DFT results

| Formula | Space group | Case | Functional | Result | lab value |
|---|---|---|---|---|---|
| trigonal Li2N2Zr | P-3m1, trigonal | - | PBEsol, harmonic | lowest non-acoustic phonon frequency at Γ using the PBEsol functional (negative values denote imaginary modes) 213 cm⁻¹; highest Γ-point phonon frequency without LO-TO splitting (PBEsol) 628 cm⁻¹; min ω_ph(q) over cell-doubling q (PBEsol, < 0 if imaginary) 90 cm⁻¹; largest imaginary phonon frequency from PBEsol (shown as negative, 0 if none) 0 cm⁻¹; ω_max (PBEsol phonons) 682 cm⁻¹; average phonon frequency (PBEsol) 414 cm⁻¹ | - |
| cubic Li2ScTl | Fm-3m, cubic | - | PBEsol, harmonic | lowest non-acoustic phonon frequency at Γ using the PBEsol functional (negative values denote imaginary modes) 130 cm⁻¹; highest Γ-point phonon frequency without LO-TO splitting (PBEsol) 387 cm⁻¹; min ω_ph(q) over cell-doubling q (PBEsol, < 0 if imaginary) 62 cm⁻¹; largest imaginary phonon frequency from PBEsol (shown as negative, 0 if none) 0 cm⁻¹; ω_max (PBEsol phonons) 402 cm⁻¹; average phonon frequency (PBEsol) 239 cm⁻¹ | - |
| monoclinic BaS2Sn | P21/c, monoclinic | - | PBEsol, harmonic | lowest non-acoustic phonon frequency at Γ using the PBEsol functional (negative values denote imaginary modes) 23 cm⁻¹; highest Γ-point phonon frequency without LO-TO splitting (PBEsol) 276 cm⁻¹; min ω_ph(q) over cell-doubling q (PBEsol, < 0 if imaginary) 16 cm⁻¹; largest imaginary phonon frequency from PBEsol (shown as negative, 0 if none) 0 cm⁻¹; ω_max (PBEsol phonons) 292 cm⁻¹; average phonon frequency (PBEsol) 144 cm⁻¹ | - |
| trigonal BiCl6Y | P-3, trigonal | - | PBEsol, harmonic | lowest non-acoustic phonon frequency at Γ using the PBEsol functional (negative values denote imaginary modes) 56 cm⁻¹; highest Γ-point phonon frequency without LO-TO splitting (PBEsol) 256 cm⁻¹; min ω_ph(q) over cell-doubling q (PBEsol, < 0 if imaginary) 27 cm⁻¹; largest imaginary phonon frequency from PBEsol (shown as negative, 0 if none) 0 cm⁻¹; ω_max (PBEsol phonons) 268 cm⁻¹; average phonon frequency (PBEsol) 158 cm⁻¹ | - |
| hexagonal RuSn2Zr6 | P-62m, hexagonal | - | PBEsol, harmonic | lowest non-acoustic phonon frequency at Γ using the PBEsol functional (negative values denote imaginary modes) 89 cm⁻¹; highest Γ-point phonon frequency without LO-TO splitting (PBEsol) 211 cm⁻¹; min ω_ph(q) over cell-doubling q (PBEsol, < 0 if imaginary) 53 cm⁻¹; largest imaginary phonon frequency from PBEsol (shown as negative, 0 if none) 0 cm⁻¹; ω_max (PBEsol phonons) 221 cm⁻¹; average phonon frequency (PBEsol) 139 cm⁻¹ | - |
| orthorhombic AuCsPd2Se4 | Cmmm, orthorhombic | element: Cs | PBEsol, harmonic | lowest non-acoustic phonon frequency at Γ using the PBEsol functional (negative values denote imaginary modes) -10 cm⁻¹; highest Γ-point phonon frequency without LO-TO splitting (PBEsol) 261 cm⁻¹; min ω_ph(q) over cell-doubling q (PBEsol, < 0 if imaginary) -17 cm⁻¹; largest imaginary phonon frequency from PBEsol (shown as negative, 0 if none) -17 cm⁻¹; ω_max (PBEsol phonons) 262 cm⁻¹ | - |
| skutterudite LaOs4Sb12 | - | element: La | PBEsol, harmonic | lowest non-acoustic phonon frequency at Γ using the PBEsol functional (negative values denote imaginary modes) 39 cm⁻¹; highest Γ-point phonon frequency without LO-TO splitting (PBEsol) 213 cm⁻¹; min ω_ph(q) over cell-doubling q (PBEsol, < 0 if imaginary) 34 cm⁻¹; largest imaginary phonon frequency from PBEsol (shown as negative, 0 if none) 0 cm⁻¹; ω_max (PBEsol phonons) 222 cm⁻¹; average phonon frequency (PBEsol) 136 cm⁻¹ | - |
| tetragonal LuNi4P2 | P42/mnm, tetragonal | - | PBEsol, harmonic | lowest non-acoustic phonon frequency at Γ using the PBEsol functional (negative values denote imaginary modes) 101 cm⁻¹; highest Γ-point phonon frequency without LO-TO splitting (PBEsol) 383 cm⁻¹; min ω_ph(q) over cell-doubling q (PBEsol, < 0 if imaginary) 74 cm⁻¹; largest imaginary phonon frequency from PBEsol (shown as negative, 0 if none) 0 cm⁻¹; ω_max (PBEsol phonons) 405 cm⁻¹; average phonon frequency (PBEsol) 224 cm⁻¹ | - |
| LaAuO2 | Cmcm | - | PBEsol, harmonic | lowest non-acoustic phonon frequency at Γ using the PBEsol functional (negative values denote imaginary modes) 27 cm⁻¹; highest Γ-point phonon frequency without LO-TO splitting (PBEsol) 536 cm⁻¹; min ω_ph(q) over cell-doubling q (PBEsol, < 0 if imaginary) -12 cm⁻¹; largest imaginary phonon frequency from PBEsol (shown as negative, 0 if none) -12 cm⁻¹; ω_max (PBEsol phonons) 624 cm⁻¹ | - |
| LiBeN | R3m | - | PBEsol, harmonic | lowest non-acoustic phonon frequency at Γ using the PBEsol functional (negative values denote imaginary modes) 443 cm⁻¹; highest Γ-point phonon frequency without LO-TO splitting (PBEsol) 862 cm⁻¹; min ω_ph(q) over cell-doubling q (PBEsol, < 0 if imaginary) 172 cm⁻¹; largest imaginary phonon frequency from PBEsol (shown as negative, 0 if none) 0 cm⁻¹; ω_max (PBEsol phonons) 1048 cm⁻¹; average phonon frequency (PBEsol) 556 cm⁻¹ | - |
| orthorhombic CoHO2 | Pnnm, orthorhombic | - | PBEsol, harmonic | lowest non-acoustic phonon frequency at Γ using the PBEsol functional (negative values denote imaginary modes) -152 cm⁻¹; highest Γ-point phonon frequency without LO-TO splitting (PBEsol) 1485 cm⁻¹; min ω_ph(q) over cell-doubling q (PBEsol, < 0 if imaginary) 57 cm⁻¹; largest imaginary phonon frequency from PBEsol (shown as negative, 0 if none) -152 cm⁻¹; ω_max (PBEsol phonons) 1502 cm⁻¹ | - |
| tetragonal TlInSe2 | I4/mcm | element: Tl | PBEsol, harmonic | lowest non-acoustic phonon frequency at Γ using the PBEsol functional (negative values denote imaginary modes) 19 cm⁻¹; highest Γ-point phonon frequency without LO-TO splitting (PBEsol) 228 cm⁻¹; min ω_ph(q) over cell-doubling q (PBEsol, < 0 if imaginary) 13 cm⁻¹; largest imaginary phonon frequency from PBEsol (shown as negative, 0 if none) 0 cm⁻¹; ω_max (PBEsol phonons) 228 cm⁻¹; average phonon frequency (PBEsol) 100 cm⁻¹ | - |
| rhombohedral BaCeO3 | R-3, rhombohedral | - | PBEsol, harmonic | lowest non-acoustic phonon frequency at Γ using the PBEsol functional (negative values denote imaginary modes) 97 cm⁻¹; highest Γ-point phonon frequency without LO-TO splitting (PBEsol) 546 cm⁻¹; min ω_ph(q) over cell-doubling q (PBEsol, < 0 if imaginary) 25 cm⁻¹; largest imaginary phonon frequency from PBEsol (shown as negative, 0 if none) 0 cm⁻¹; ω_max (PBEsol phonons) 553 cm⁻¹; average phonon frequency (PBEsol) 243 cm⁻¹ | - |
| tetragonal BeCN2 | I-4m2, tetragonal | - | PBEsol, harmonic | lowest non-acoustic phonon frequency at Γ using the PBEsol functional (negative values denote imaginary modes) 358 cm⁻¹; highest Γ-point phonon frequency without LO-TO splitting (PBEsol) 2128 cm⁻¹; min ω_ph(q) over cell-doubling q (PBEsol, < 0 if imaginary) 61 cm⁻¹; largest imaginary phonon frequency from PBEsol (shown as negative, 0 if none) 0 cm⁻¹; ω_max (PBEsol phonons) 2280 cm⁻¹; average phonon frequency (PBEsol) 692 cm⁻¹ | - |
| rhombohedral Co2O3 | R-3c, rhombohedral | - | PBEsol, harmonic | lowest non-acoustic phonon frequency at Γ using the PBEsol functional (negative values denote imaginary modes) 268 cm⁻¹; highest Γ-point phonon frequency without LO-TO splitting (PBEsol) 673 cm⁻¹; min ω_ph(q) over cell-doubling q (PBEsol, < 0 if imaginary) 172 cm⁻¹; largest imaginary phonon frequency from PBEsol (shown as negative, 0 if none) 0 cm⁻¹; ω_max (PBEsol phonons) 673 cm⁻¹; average phonon frequency (PBEsol) 460 cm⁻¹ | - |
| fluoroperovskite CaCsF3 | - | - | PBEsol, harmonic | lowest non-acoustic phonon frequency at Γ using the PBEsol functional (negative values denote imaginary modes) 85 cm⁻¹; highest Γ-point phonon frequency without LO-TO splitting (PBEsol) 359 cm⁻¹; min ω_ph(q) over cell-doubling q (PBEsol, < 0 if imaginary) 55 cm⁻¹; largest imaginary phonon frequency from PBEsol (shown as negative, 0 if none) 0 cm⁻¹; ω_max (PBEsol phonons) 446 cm⁻¹; average phonon frequency (PBEsol) 185 cm⁻¹ | - |
| trigonal FrMo3O8 | P-3m1, trigonal | - | PBEsol, harmonic | lowest non-acoustic phonon frequency at Γ using the PBEsol functional (negative values denote imaginary modes) 37 cm⁻¹; highest Γ-point phonon frequency without LO-TO splitting (PBEsol) 925 cm⁻¹; min ω_ph(q) over cell-doubling q (PBEsol, < 0 if imaginary) 29 cm⁻¹; largest imaginary phonon frequency from PBEsol (shown as negative, 0 if none) 0 cm⁻¹; ω_max (PBEsol phonons) 925 cm⁻¹; average phonon frequency (PBEsol) 338 cm⁻¹ | - |
| monoclinic Cl3CsSn | P21/c, monoclinic | - | PBEsol, harmonic | lowest non-acoustic phonon frequency at Γ using the PBEsol functional (negative values denote imaginary modes) 11 cm⁻¹; highest Γ-point phonon frequency without LO-TO splitting (PBEsol) 266 cm⁻¹; min ω_ph(q) over cell-doubling q (PBEsol, < 0 if imaginary) 7 cm⁻¹; largest imaginary phonon frequency from PBEsol (shown as negative, 0 if none) 0 cm⁻¹; ω_max (PBEsol phonons) 279 cm⁻¹; average phonon frequency (PBEsol) 101 cm⁻¹ | - |
| Ra2CdWO6 | Fm-3m | - | PBEsol, harmonic | lowest non-acoustic phonon frequency at Γ using the PBEsol functional (negative values denote imaginary modes) 64 cm⁻¹; highest Γ-point phonon frequency without LO-TO splitting (PBEsol) 807 cm⁻¹; min ω_ph(q) over cell-doubling q (PBEsol, < 0 if imaginary) 60 cm⁻¹; largest imaginary phonon frequency from PBEsol (shown as negative, 0 if none) 0 cm⁻¹; ω_max (PBEsol phonons) 807 cm⁻¹; average phonon frequency (PBEsol) 272 cm⁻¹ | - |
| trigonal Cd3Te4Tl2 | P-3m1, trigonal | element: Tl | PBEsol, harmonic | lowest non-acoustic phonon frequency at Γ using the PBEsol functional (negative values denote imaginary modes) 20 cm⁻¹; highest Γ-point phonon frequency without LO-TO splitting (PBEsol) 144 cm⁻¹; min ω_ph(q) over cell-doubling q (PBEsol, < 0 if imaginary) 12 cm⁻¹; largest imaginary phonon frequency from PBEsol (shown as negative, 0 if none) 0 cm⁻¹; ω_max (PBEsol phonons) 151 cm⁻¹; average phonon frequency (PBEsol) 77 cm⁻¹ | - |
| tetragonal CdK2N12 | I-42m, tetragonal | - | PBEsol, harmonic | lowest non-acoustic phonon frequency at Γ using the PBEsol functional (negative values denote imaginary modes) 29 cm⁻¹; highest Γ-point phonon frequency without LO-TO splitting (PBEsol) 2181 cm⁻¹; min ω_ph(q) over cell-doubling q (PBEsol, < 0 if imaginary) -41 cm⁻¹; largest imaginary phonon frequency from PBEsol (shown as negative, 0 if none) -41 cm⁻¹; ω_max (PBEsol phonons) 2213 cm⁻¹ | - |
| tetragonal GeNaRh | P4/nmm, tetragonal | element: Rh | PBEsol, harmonic | lowest non-acoustic phonon frequency at Γ using the PBEsol functional (negative values denote imaginary modes) 128 cm⁻¹; highest Γ-point phonon frequency without LO-TO splitting (PBEsol) 263 cm⁻¹; min ω_ph(q) over cell-doubling q (PBEsol, < 0 if imaginary) 31 cm⁻¹; largest imaginary phonon frequency from PBEsol (shown as negative, 0 if none) 0 cm⁻¹; ω_max (PBEsol phonons) 263 cm⁻¹; average phonon frequency (PBEsol) 169 cm⁻¹ | - |
| trigonal LaNaS2 | P-3m1, trigonal | - | PBEsol, harmonic | lowest non-acoustic phonon frequency at Γ using the PBEsol functional (negative values denote imaginary modes) 21 cm⁻¹; highest Γ-point phonon frequency without LO-TO splitting (PBEsol) 277 cm⁻¹; min ω_ph(q) over cell-doubling q (PBEsol, < 0 if imaginary) 13 cm⁻¹; largest imaginary phonon frequency from PBEsol (shown as negative, 0 if none) 0 cm⁻¹; ω_max (PBEsol phonons) 294 cm⁻¹; average phonon frequency (PBEsol) 159 cm⁻¹ | - |
| hexagonal CdKP | P63/mmc, hexagonal | element: K | PBEsol, harmonic | lowest non-acoustic phonon frequency at Γ using the PBEsol functional (negative values denote imaginary modes) 47 cm⁻¹; highest Γ-point phonon frequency without LO-TO splitting (PBEsol) 279 cm⁻¹; min ω_ph(q) over cell-doubling q (PBEsol, < 0 if imaginary) 31 cm⁻¹; largest imaginary phonon frequency from PBEsol (shown as negative, 0 if none) 0 cm⁻¹; ω_max (PBEsol phonons) 315 cm⁻¹; average phonon frequency (PBEsol) 140 cm⁻¹ | - |
| hexagonal O6Sb2Sr | P63/mcm, hexagonal | - | PBEsol, harmonic | lowest non-acoustic phonon frequency at Γ using the PBEsol functional (negative values denote imaginary modes) 52 cm⁻¹; highest Γ-point phonon frequency without LO-TO splitting (PBEsol) 665 cm⁻¹; min ω_ph(q) over cell-doubling q (PBEsol, < 0 if imaginary) 34 cm⁻¹; largest imaginary phonon frequency from PBEsol (shown as negative, 0 if none) 0 cm⁻¹; ω_max (PBEsol phonons) 667 cm⁻¹; average phonon frequency (PBEsol) 363 cm⁻¹ | - |
| orthorhombic LiO4RhTi | Imma, orthorhombic | - | PBEsol, harmonic | lowest non-acoustic phonon frequency at Γ using the PBEsol functional (negative values denote imaginary modes) -191 cm⁻¹; highest Γ-point phonon frequency without LO-TO splitting (PBEsol) 596 cm⁻¹; min ω_ph(q) over cell-doubling q (PBEsol, < 0 if imaginary) -179 cm⁻¹; largest imaginary phonon frequency from PBEsol (shown as negative, 0 if none) -191 cm⁻¹; ω_max (PBEsol phonons) 651 cm⁻¹ | - |
| trigonal BaF6Pb2 | P-3m1, trigonal | - | PBEsol, harmonic | lowest non-acoustic phonon frequency at Γ using the PBEsol functional (negative values denote imaginary modes) 40 cm⁻¹; highest Γ-point phonon frequency without LO-TO splitting (PBEsol) 311 cm⁻¹; min ω_ph(q) over cell-doubling q (PBEsol, < 0 if imaginary) 26 cm⁻¹; largest imaginary phonon frequency from PBEsol (shown as negative, 0 if none) 0 cm⁻¹; ω_max (PBEsol phonons) 330 cm⁻¹; average phonon frequency (PBEsol) 160 cm⁻¹ | - |
| tetragonal AlKMgP2 | I-4m2, tetragonal | element: K | PBEsol, harmonic | lowest non-acoustic phonon frequency at Γ using the PBEsol functional (negative values denote imaginary modes) 71 cm⁻¹; highest Γ-point phonon frequency without LO-TO splitting (PBEsol) 412 cm⁻¹; min ω_ph(q) over cell-doubling q (PBEsol, < 0 if imaginary) 31 cm⁻¹; largest imaginary phonon frequency from PBEsol (shown as negative, 0 if none) 0 cm⁻¹; ω_max (PBEsol phonons) 429 cm⁻¹; average phonon frequency (PBEsol) 222 cm⁻¹ | - |
| hexagonal BeGaSc | P63/mmc, hexagonal | - | PBEsol, harmonic | lowest non-acoustic phonon frequency at Γ using the PBEsol functional (negative values denote imaginary modes) -225 cm⁻¹; highest Γ-point phonon frequency without LO-TO splitting (PBEsol) 491 cm⁻¹; min ω_ph(q) over cell-doubling q (PBEsol, < 0 if imaginary) -48 cm⁻¹; largest imaginary phonon frequency from PBEsol (shown as negative, 0 if none) -225 cm⁻¹; ω_max (PBEsol phonons) 520 cm⁻¹ | - |
| orthorhombic BiC2NaO6 | I222, orthorhombic | - | PBEsol, harmonic | lowest non-acoustic phonon frequency at Γ using the PBEsol functional (negative values denote imaginary modes) 30 cm⁻¹; highest Γ-point phonon frequency without LO-TO splitting (PBEsol) 1544 cm⁻¹; min ω_ph(q) over cell-doubling q (PBEsol, < 0 if imaginary) -4 cm⁻¹; ω_max (PBEsol phonons) 1573 cm⁻¹ | - |
| hexagonal AgAsBa | P63/mmc, hexagonal | element: Ba | PBEsol, harmonic | lowest non-acoustic phonon frequency at Γ using the PBEsol functional (negative values denote imaginary modes) 65 cm⁻¹; highest Γ-point phonon frequency without LO-TO splitting (PBEsol) 168 cm⁻¹; min ω_ph(q) over cell-doubling q (PBEsol, < 0 if imaginary) 37 cm⁻¹; largest imaginary phonon frequency from PBEsol (shown as negative, 0 if none) 0 cm⁻¹; ω_max (PBEsol phonons) 194 cm⁻¹; average phonon frequency (PBEsol) 103 cm⁻¹ | - |
| cobalt blue (Al2CoO4) | - | - | PBEsol, harmonic | lowest non-acoustic phonon frequency at Γ using the PBEsol functional (negative values denote imaginary modes) 189 cm⁻¹; highest Γ-point phonon frequency without LO-TO splitting (PBEsol) 752 cm⁻¹; min ω_ph(q) over cell-doubling q (PBEsol, < 0 if imaginary) 109 cm⁻¹; largest imaginary phonon frequency from PBEsol (shown as negative, 0 if none) 0 cm⁻¹; ω_max (PBEsol phonons) 769 cm⁻¹; average phonon frequency (PBEsol) 436 cm⁻¹ | highest zone-centre phonon = 755 cm⁻¹ (single crystal, Raman) |